We ran B3LYP on Al2NP [P3m1] (-1.5% biaxial strain in the (0001) plane) and found that its computed direct band gap is 0.587 eV. We ran HSEsol on ordered RuGe<sub>0.25</sub>Si<sub>0.75</sub> [R3] (remark: doubtful: the step to a band edge, which was taken from another method's bands, may not hold here) and found that its computed direct band gap is 0.649 eV. We ran SCAN on ordered Zr<sub>0.75</sub>Ti<sub>0.25</sub>Se<sub>2</sub> [Pmm2] and found that its computed direct band gap is 0.617 eV. When ordered Cd<sub>0.5</sub>Zn<sub>0.5</sub>Te [P3m1] (under uniaxial strain of +1.5% in the [11-20] direction, other dimensions fixed) is calculated with DFT (PBEsol), the computed direct band gap is 0.688 eV. We ran DFT (r2SCAN) on ordered In<sub>0.625</sub>Al<sub>0.375</sub>N [C2/m] (58% unlike-species pairs, C2/m ordering) and found that its computed direct band gap is 1.149 eV. When HfSi<sub>5</sub>Ge<sub>6</sub> [C2] is calculated with HSE06@PBE, the computed direct band gap is 1.082 eV. We ran DFT-LDA on Sc<sub>3</sub>GaO<sub>6</sub> [R3] (+3.6% [1-100] uniaxial strain) and found that its computed direct band gap is 4.294 eV. When ordered Mg<sub>0.5</sub>Zn<sub>0.5</sub>O [P3m1] (-3% [0001] uniaxial strain) is calculated with HSE06@PBE, the computed direct band gap is 3.643 eV. Measurements on Mg0.5Zn0.5O (alloy, P63mc) find a band gap of 4.5 eV (film). When CsPbSnI5 [Fmmm] is calculated with PBE0, the computed direct band gap is 3.272 eV. We ran RPBE+D3 on příbramite (CuSbSe<sub>2</sub>) and found that its computed direct band gap is 0.737 eV. When a sheet of LiAlBr4 (on the lattice of LiAlCl4) is calculated with hybrid DFT (HSE06), the computed direct band gap is 4.327 eV. We ran DFT (PBEsol) on ordered Sn<sub>0.5</sub>Si<sub>0.5</sub>O<sub>2</sub> [P2] (at the lattice parameters of TiSiO<sub>4</sub>) and found that its computed direct band gap is 2.697 eV. When wurtzite AlN [P63mc] (+3% uniaxial strain along [11-20], other dimensions held) is calculated with GW (G₀W₀@PBE), the computed direct band gap is 5.420 eV. As measured, unstrained AlN (hexagonal, P63mc) has a band gap of 6.28 eV (0 K). We ran RPBE on AlSb and found that its computed direct band gap is 1.396 eV. Experimentally, it has a smallest direct gap of 2.22 eV (300 K, optical). We ran DFT-LDA on Hg2CdTe3 [C2] (+1.2% biaxial strain in the (001) plane) and found that its computed direct band gap is 0.564 eV. We ran hybrid DFT (HSE06) on Rb2SeCl3I3 [R3m] and found that its computed direct band gap is 2.313 eV. When W3MoSe8 [P-6m2] is calculated with DFT-LDA, the computed direct band gap is 1.247 eV. When Pb<sub>2</sub>ZrTiO<sub>6</sub> [Pmm2] is calculated with hybrid DFT (HSE06), the computed direct band gap is 3.620 eV. We ran TASK on Al<sub>2</sub>GaP<sub>2</sub>As [P3m1] (under biaxial strain of -3% in the (10-10) plane) and found that its computed direct band gap is 2.504 eV. We ran DFT (PBEsol) on Mg6O5S [P2/m] (-0.75% uniaxial strain along [010]) and found that its computed direct band gap is 1.845 eV. When HfRuTi2O8 [P422] is calculated with mBJ, the computed direct band gap is 1.878 eV. We ran DFT (PBEsol) on CaMg<sub>2</sub>Sb<sub>2</sub> [P-3m1] and found that its computed direct band gap is 1.399 eV. We ran mBJ on rutile MgF2 [P42/mnm] and found that its computed direct band gap is 10.83 eV. Measurements on MgF2 (P42/mnm) find a band gap of 12.2 eV. We ran PBE0@PBE on YLuO<sub>3</sub> [P6<sub>3</sub>/mmc] (under uniaxial strain of -3.6% in the [0001] direction, other dimensions fixed) and found that its computed direct band gap is 5.830 eV. We ran HSEsol on LaGe<sub>2</sub>SbTe<sub>5</sub> [P3m1] (at the lattice parameters of YGe<sub>2</sub>SbTe<sub>5</sub>) and found that its computed direct band gap is 0.867 eV. We ran PBEsol+D3(BJ) on Sb<sub>2</sub>Se<sub>2</sub>Te [R-3m] (under biaxial strain of +1% in the (0001) plane) (remark: doubtful: the gap is so narrow that the bands may be crossed or inverted) and found that its computed direct band gap is 0.065 eV. When ordered Mo<sub>0.5</sub>W<sub>0.5</sub>O<sub>3</sub> [Amm2] (+1.6% (001) biaxial strain, out-of-plane dimension fixed) is calculated with HSE06@PBE, the computed direct band gap is 2.991 eV. When SiO<sub>2</sub> [R32] is calculated with r²SCAN+D3(BJ), the computed direct band gap is 6.295 eV. In experiments on SiO2 (P42/mnm), the optical gap is 8.75 eV (single crystal, 290 K, optical absorption threshold). We ran HSE06@PBE on ordered Mg<sub>0.75</sub>Zn<sub>0.25</sub>S [C2/m] (under biaxial strain of +1.2% in the (010) plane) and found that its computed direct band gap is 2.952 eV. We ran PW91 on MoSTe [Cm] and found that its computed direct band gap is 1.003 eV. When cubic BaZrO<sub>3</sub> (under biaxial strain of +3% in the (001) plane) is calculated with GW (G₀W₀@PBEsol), the computed direct band gap is 4.683 eV. Experiment gives unstrained BaZrO3 (cubic perovskite, Pm-3m) a smallest direct gap of 5.3 eV (Gamma-Gamma). When Hg<sub>3</sub>Zn<sub>3</sub>STe<sub>5</sub> [P3m1] is calculated with hybrid DFT (HSE06), the computed direct band gap is 0.263 eV.